Computed values

With DFT (PBEsol), we obtain for Cu$_{2}$LiNaO$_{4}$ in P$\bar{1}$ a volume of 10.5 Å³ per atom.

Calculations on BrCs$_{3}$F$_{12}$P$_{2}$ in R$\bar{3}$c with r²SCAN+rVV10 yield a volume of 20.0 Å³ per atom.

Calculations on As$_{2}$NaPd$_{2}$Y in P6$_{3}$/mmc with r2SCAN meta-GGA yield a volume of 20.6 Å³ per atom.

With r²SCAN+rVV10, we obtain for Al$_{2}$MgSe$_{4}$ spinel a volume of 22.0 Å³ per atom.

Calculations on Al$_{2}$S$_{4}$Zn in R3m with r²SCAN+rVV10 yield a volume of 19.4 Å³ per atom. In the lab, Al2S4Zn (Fd-3m) shows a volume of 17.88 Å³/atom (diffraction).

With DFT (PBEsol), we obtain for As$_{2}$Ge$_{4}$Rh$_{4}$S$_{7}$ in Cmc2$_{1}$ a volume of 17.0 Å³ per atom.

With r2SCAN meta-GGA, we obtain for TiVH3 in P4/nmm a volume of 7.4 Å³ per atom.

With r2SCAN meta-GGA, we obtain for AgLi$_{3}$Pd$_{2}$ in P$\bar{3}$m1 a volume of 14.5 Å³ per atom.

Calculations on Ag$_{3}$La$_{3}$Sb$_{4}$ in I$\bar{4}$3d with r2SCAN meta-GGA yield a volume of 26.8 Å³ per atom.

With r2SCAN meta-GGA, we obtain for Pt$_{2}$Th in I4/mmm a volume of 21.1 Å³ per atom.

Calculations on La$_{2}$PbS$_{4}$ in P222$_{1}$ with r²SCAN+rVV10 yield a volume of 24.1 Å³ per atom.

Calculations on Zr2In2Pb5C in P-3m1 with r2SCAN meta-GGA yield a volume of 25.4 Å³ per atom.

Calculations on triclinic NbS$_{2}$BrCl in P-1, No. 2 with r²SCAN+rVV10 yield a volume of 23.1 Å³ per atom.

Calculations on KBCl4 in Pnma with r2SCAN meta-GGA yield a volume of 25.2 Å³ per atom.

Calculations on MoO$_{5}$Sr$_{2}$ in P4mm with r2SCAN meta-GGA yield a volume of 16.2 Å³ per atom.

Calculations on AgAlS$_{6}$Ti$_{2}$ in P$\bar{3}$1m with r2SCAN meta-GGA yield a volume of 20.0 Å³ per atom.

With r2SCAN meta-GGA, we obtain for BeMgS$_{2}$ in I$\bar{4}$2d a volume of 18.1 Å³ per atom.

With r²SCAN+rVV10, we obtain for BeO$_{6}$P$_{2}$ in Aea2 a volume of 15.1 Å³ per atom. When BeO6P2 (P21/c) is measured, the volume is 11.51 Å³/atom (diffraction).

With r²SCAN+rVV10, we obtain for Hg2InNbF6 in R-3m a volume of 18.6 Å³ per atom.

With r²SCAN+rVV10, we obtain for HOTh in F$\bar{4}$3m a volume of 14.3 Å³ per atom.

With r2SCAN meta-GGA, we obtain for PRuS in P2$_{1}$/c a volume of 15.0 Å³ per atom.

With r2SCAN meta-GGA, we obtain for PtRbTl in P6$_{3}$/mmc (spin-unpolarized) a volume of 32.7 Å³ per atom.

Calculations on HgS$_{4}$SrTl$_{4}$ in R$\bar{3}$m with r²SCAN+rVV10 yield a volume of 27.4 Å³ per atom.

With r2SCAN meta-GGA, we obtain for Ca$_{3}$Pd in Cmcm a volume of 31.7 Å³ per atom.